When In₂SnO₅ in #63 is calculated with DFT (LDA), the computed lowest direct band-gap energy E_dir is 1.460 eV.

When Na₂TlPS₄(100) surface in #121 (7.0 Å film) is calculated with HISS+SOC, the computed lowest direct band-gap energy E_dir is 3.402 eV.

When Na₄LiI₅ in #71 is calculated with DFT (r2SCAN), the computed lowest direct band-gap energy E_dir is 4.504 eV.

We ran hybrid DFT (HSE06) on Cd₃ZnSe₃Te in #8 and found that its computed lowest direct band-gap energy E_dir is 1.317 eV.

We ran HISS+SOC on SrPbSe₂(110) surface in #123 (18.4 Å film) and found that its computed lowest direct band-gap energy E_dir is 0.985 eV.

We ran hybrid DFT (HSE06) on the (010) surface of Sr2ScSbO6 in P21/c (5.7 Å film) and found that its computed lowest direct band-gap energy E_dir is 4.098 eV.

When a two-dimensional structure of SnGeSSe in #11 (2 layers) is calculated with HSE06@PBE, the computed lowest direct band-gap energy E_dir is 1.620 eV.

When WSTe in #6 is calculated with HSE06+D3, the computed lowest direct band-gap energy E_dir is 1.651 eV and the orientationally averaged effective hole mass (harmonic average) is 1.439 m0.

We ran DFT (LDA) on RuSbAs in #14 and found that its computed lowest direct band-gap energy E_dir is 0.530 eV.

When Hf₃TiS₂Se₆ in #12 is calculated with HSE06+D3, the computed lowest direct band-gap energy E_dir is 0.870 eV.

We ran HSEsol on Fr₄RbBr₅(100) surface in #71 (5.1 Å film) and found that its computed lowest direct band-gap energy E_dir is 4.860 eV.

When a two-dimensional structure of SiBiTe₃ in #162 (1 layer) is calculated with HSEsol, the computed lowest direct band-gap energy E_dir is 2.267 eV. When bulk SiBiTe3 (R-3) is measured, the band gap is 0.25 eV (infrared absorption edge).

When the (100) surface of In5Cl3I2 in C2/m (12.7 Å film) is calculated with WC, the computed lowest direct band-gap energy E_dir is 1.941 eV.

When a two-dimensional structure of stibnite Sb₂S₃ (1 layer) is calculated with HSE06@PBE, the computed lowest direct band-gap energy E_dir is 2.135 eV. When bulk Sb2S3 (Pnma) is measured, the smallest direct gap is 1.72 eV (single crystal, direct, optical absorption).

We ran hybrid DFT (HSE06) on InGa₃Al₂P₆(100) surface in #5 (5.9 Å film) and found that its computed lowest direct band-gap energy E_dir is 1.182 eV.

When Ga₂Al₃P₅(100) surface in #5 (17.3 Å film) is calculated with hybrid DFT (HSE06), the computed lowest direct band-gap energy E_dir is 1.687 eV.